Task: estimate the LDA result for CoGaNa$_2$O$_4$ (P$\bar{3}$m1) (at 5 GPa).
Answer: computed smallest direct gap 1.143 eV

Q: What does PBEsol give for HfTiO$_4$ (hafnium titanate) (R$\bar{3}$m) (at 10 GPa)?
A: The change in volume is -3.410 %.

Task: estimate the PBEsol result for Ba$_2$O$_9$Sn$_3$Sr (P4/mmm).
Answer: density 6.923 g/cm³, mean distance to the nearest neighbour 2.213 Å, lattice constant a 4.101 Å, lattice constant c 12.30 Å and mean distance from the Sn site to its 6 nearest neighbours 2.050 Å

Q: What does PBEsol give for VMnAlC (P3m1) (P3m1 order with 33% unlike pairs)?
A: The net moment is 0.38 μB/atom.

Q: What does MACE-MPA-0 (machine-learned potential) give for AuIn4 (Ccce) (remark: without LO-TO splitting)?
A: The top optical phonon is 126 cm-1.

Q: What does SevenNet-l3i5 (machine-learned potential) give for Ag$_2$Ni$_3$PdSn$_2$ (Pm)?
A: The energy of formation is -0.11 eV/atom.

Task: estimate the PBE result for K$_2$WCl$_6$ (dipotassium hexachlorotungstate) (Fm$\bar{3}$m) (-1% biaxial strain in the (001) plane).
Answer: volume 27.4 Å³/atom

Task: estimate the PET-OMat-S+D3(BJ) (machine-learned potential) result for Mg$_2$N$_4$SiSn (I$\bar{4}$).
Answer: shear modulus (Hill average) 76.28 GPa, Young's modulus (Hill average) 195.5 GPa, elastic constant C11 227.9 GPa, elastic constant C12 100.7 GPa, elastic constant C13 126.6 GPa and elastic constant C33 180.5 GPa

Q: What does r2SCAN give for wurtzite BAs (P63mc) (remark: without LO-TO splitting)?
A: The top optical phonon is 713 cm-1.
Experiment gives BAs (zinc blende, F-43m) a highest zone-centre phonon of 697.7 cm⁻¹ (single crystal, Raman spectroscopy).

Task: estimate the WC result for AsGa$_2$P (P$\bar{4}$m2).
Answer: computed smallest direct gap 0.691 eV
Experimentally, GaP0.5As0.5 (alloy, F-43m) has a smallest direct gap of 2.04 eV (polycrystal, 1e+17 carriers per cm³, 300 K, electroreflectance).

Task: estimate the PBE result for CSnTi$_2$ MAX phase (+2.25% shear strain between [11-20] and [1-100]).
Answer: energy relative to the unstrained cell 1.957 meV/atom and shear stress 1.898 GPa

Task: estimate the r2SCAN result for LuNbO4 (P-4m2) (at 5 GPa).
Answer: volume 10.9 Å³/atom

Q: What does PET-MAD-S 1.6 (machine-learned potential) give for BaSrTi$_2$O$_6$ (BST 50/50) (Fm$\bar{3}$m) (+3% biaxial strain in the (111) plane, other dimensions held)?
A: The energy relative to the unstrained cell is 27.47 meV/atom and the mean in-plane stress, positive in tension is 11.19 GPa.

Task: estimate the PET-OMat-S (machine-learned potential) result for Mg2Cd2TeSe3 (R3m).
Answer: energy of formation -0.85 eV/atom

Task: estimate the LDA result for hawleyite (cadmium monosulfide) (+3% biaxial strain in the (001) plane, other dimensions held).
Answer: computed smallest direct gap 0.923 eV
As measured, unstrained CdS (sphalerite, F-43m) has a band gap of 2.42 eV (298 K).

Q: What does MACE-MPA-0 (machine-learned potential) give for Ag₆AlBi (Pmm2, No. 25)?
A: The energy of formation is 0.02 eV/atom.

Task: estimate the PBE result for D022 Mn3Ga (I4/mmm) (+2% uniaxial strain along [100]).
Answer: net moment 0.42 μB/atom
Experiment gives unstrained Mn3Ga (D022, I4/mmm) a saturation moment per atom of 0.26 μB.

Task: estimate the PBE result for a two-dimensional structure of MoReS$_4$ (-0.5% uniaxial strain along a shortest lattice vector).
Answer: density of states within about 0.2 eV of the Fermi level 0.477 states/eV per atom

Task: estimate the PBEsol result for a two-dimensional structure of MoTe$_4$W (-0.75% biaxial strain in its plane).
Answer: work function 4.41 eV

Task: estimate the PET-OMAD-S (machine-learned potential) result for RhTe (rhodium monotelluride) (Fm$\bar{3}$m).
Answer: shear modulus (Hill average) 28.36 GPa, Young's modulus (Hill average) 79.03 GPa and energy relative to the P63/mmc structure 252.5 meV/atom

Q: What does PBE+rVV10L give for Ta2NbW2C5 (R-3m) (at 10 GPa)?
A: The density of states within about 0.2 eV of the Fermi level is 0.321 states/eV per atom.

Task: estimate the PBE result for GaAl3O6 (R-3).
Answer: mean electron mass 0.36 m_e

Q: What does PBEsol give for HfNi4Sn (F-43m)?
A: The volume is 13.2 Å³/atom.

Task: estimate the r2SCAN result for L12 triiron aluminide.
Answer: density of states within about 0.2 eV of the Fermi level 0.359 states/eV per atom, mean Fermi velocity 3.644 10⁵ m/s, spin polarisation near the Fermi level -46.92 % and largest spin moment on one atom 2.524 μB
Experiment gives Fe3Al (D03, Fm-3m) an ordered moment of 1.46 μB (for Fe, 298 K, A site, neutron diffraction).